PaPo2Te3 [Cmcm] by vdW-DF-cx -> V/N 32 Å³ per atom
Ba2Pt2Au [Cmce] by r2SCAN -> V/N 26 Å³ per atom
ScNb5C6 [C2/m] by PBEsol -> V/N 11 Å³ per atom
vanadium trifluoride oxide [P2_1/c] by r2SCAN -> V/N 14 Å³ per atom; vs measured: volume 13.02 Å³/atom (183 K, diffraction)
PdBi2 [I4/mmm] by r2SCAN -> V/N 25 Å³ per atom; vs measured: volume 24.46 Å³/atom (diffraction)
Be2GeO4 [Pc] by r2SCAN -> V/N 9 Å³ per atom
La7ScMo6O30 [R-3] by r2SCAN+U -> V/N 13 Å³ per atom
Al4Ge3O12 [C2/m] by HSE06 -> V/N 10 Å³ per atom
C [Ia-3] by r2SCANh -> V/N 6 Å³ per atom; vs measured: C (Fd-3m): volume 5.67 Å³/atom (323 K, diffraction)
Al2CS [I-42d] by HSE06 -> V/N 15 Å³ per atom
SnVO2 [R-3m] by r2SCAN -> V/N 14 Å³ per atom
TlBiS4 [P4/mcc], NM calculation by r2SCAN+rVV10 -> V/N 24 Å³ per atom